a Pourbaix diagram (r2SCAN+rVV10, with tabulated energies of ions and oxides) run on Bi2GdO4Br [No. 123], pH: 7 finished: driving force to decompose in water at pH 7 and 0.8 V = 0.00 eV per atom, share of its atoms other than O and H that dissolve or leave as gas at pH 7 and 0.8 V = 0.0 %, volume of the solids with oxygen that it turns into at pH 7 and 0.8 V, over its own = 0.0